Computed values

## Ge23O44(CO4) (C2)
r²SCANh results
theoretical band gap: 5.01 eV

## MgFeTi(PO4)3 (R3c)
r²SCAN+U (on a learned potential's structures, which DFT didn't relax again where its forces were small, with any size correction from that potential's own relaxations) results
migration barrier for interstitial H in all three directions: 0.93 eV

## Ba2SrTeO6 (R-3)
HSE results
theoretical band gap: 5.38 eV

## Lu8TiGe3O20 (P1), NSP calculation
r²SCAN results
volume: 13.5 Å³/atom

## MgCN2 (R-3m)
GW (G0W0 from r²SCAN) results
theoretical band gap: 6.73 eV

## chalcopyrite silver gallium telluride, (211) facet
r²SCAN results
surface energy: 0.37 J/m2

## KCu3S2 (C2/m)
r²SCAN+rVV10 results
volume: 17.4 Å³/atom
experiment: volume 18.23 Å³/atom (diffraction)

## Bi2FeO6 (P42/mnm)
r²SCAN results
density: 8.06 g/cm³
energy above competing phases: 78 meV/atom
cohesive energy: 4.05 eV/atom
states at Fermi level: 0.23 per eV per atom

## β-MgMoO4 (C2/m)
an optimally tuned hybrid with spin-orbit coupling results
theoretical band gap: 6.28 eV
experiment: optical gap 4.97 eV (the energy at which the edge's Urbach tails converge, from 100 to 500 K, by optical absorption, on a single crystal)

## Ga4TiO8 (C2/m)
HSE results
net moment: 0.00 μB/atom

## lithium thioantimonate (Pmn21)
HSE results
theoretical least direct gap: 3.43 eV
theoretical band gap with spin-orbit coupling: 3.34 eV

## magnesium dimolybdate (P21/c)
r²SCAN+U results
shear modulus: 18 GPa
Young's modulus: 45 GPa

## La2Ni9Al (Cmmm)
r²SCAN results
volume: 14.3 Å³/atom

## Li4Hf3S8 (R-3m)
r²SCAN+rVV10 results
density: 4.91 g/cm³
energy above competing phases: 75 meV/atom
cohesive energy: 5.09 eV/atom

## Ba2LuSbO6 (Fm-3m)
PBEsol, at the ground state's structure results
estimated depth of Ce³⁺'s 5d level below the conduction band: -0.83 eV

## TiMo2B2 (P4/mbm), (100) surface, sites: 2
RPA, on RPBE's structures results
adsorption energy of CO in the RPA: -2.21 eV